DFT results

## monoclinic Cl$_5$HNp (C2/c, no. 15)
DFT-HSE06 results
calculated band gap: 3.1 eV

## orthorhombic Ni$_5$Pt$_3$ (Cmmm, no. 65)
DFT-r2SCAN results
magnetic moment per atom: 0.7 μB per atom

## YV2Ir2 (I4/mmm)
DFT-r2SCAN results
remark: With all its spins parallel, the crystal lies 7.7 meV per spin above this order in r2SCAN, which is far less than in the model. So its spins don't follow the model, and none of these values can be relied on
Néel temperature T$_N$: 179 K
mean-field transition temperature T$_{MF}$: 302 K
Curie–Weiss temperature: -103 K
energy span of the magnon dispersion: 354 meV
maximum spin-wave velocity: 55 km s⁻¹

## MnPd4Zn (C2/m)
DFT-r2SCAN results
Mn 3d projected DOS at the Fermi level (states/eV per Mn atom): 0.16
Pd 4d projected DOS at the Fermi level (states/eV per Pd atom): 0.23
Zn 3d projected DOS at the Fermi level (states/eV per Zn atom): 0.007

## MnCo4Zn2 (Cmmm)
DFT-r2SCAN results
perceptual lightness L*: 82
CIELAB a*: 0.00
CIELAB b*: 6
C* (CIELAB color): 6

## MgReF6 (R-3)
DFT-HSE06 results
calculated minimum direct energy gap: 5.74 eV

## monoclinic InKP$_2$S$_7$ (C2, no. 5)
DFT-r2SCAN results
b-axis electron effective mass: 1.2 m₀
electron effective mass at 17° from the normal to the bc plane: 2.2 m₀
effective electron mass at 17° to the c direction: 10 m₀

## orthorhombic Al$_2$Se$_4$Sr (Cccm, no. 66)
r2SCAN+rVV10 results
unsigned quadrupole coupling constant (QCC) of Al: 3.02 MHz
highest Al NQR frequency: 0.889 MHz

## LaAg6Al6 (Immm)
DFT-r2SCAN results
E$_f$: -0.2 eV per atom

## orthorhombic B$_4$RhY (Pbam, no. 55)
DFT-r2SCAN results
principal EFG component V$_{zz}$ at the Y site: -1.18 ×10²¹ V/m²
Y-site field-gradient asymmetry parameter: 0.65
principal EFG component V$_{zz}$ at the Rh site: 2.59 ×10²¹ V/m²
Rh-site field-gradient asymmetry parameter: 0.92

## tetragonal Bi$_2$CaIn (P4/mmm, no. 123)
r2SCAN+rVV10 results
unsigned quadrupole coupling constant (QCC) of In: 65.4 MHz
highest In NQR frequency: 10.9 MHz
principal EFG component V$_{zz}$ at the Bi site: 54.2 ×10²¹ V/m²
Bi-site field-gradient asymmetry parameter: 0.52
unsigned quadrupole coupling constant (QCC) of Bi: 553 MHz
highest Bi NQR frequency: 90.2 MHz

## Ag2SeO4 (Fddd)
DFT-r2SCAN results
E$_f$: -0.5 eV per atom
observed: formation enthalpy -420.5 kJ/mol (compiled standard enthalpy of formation)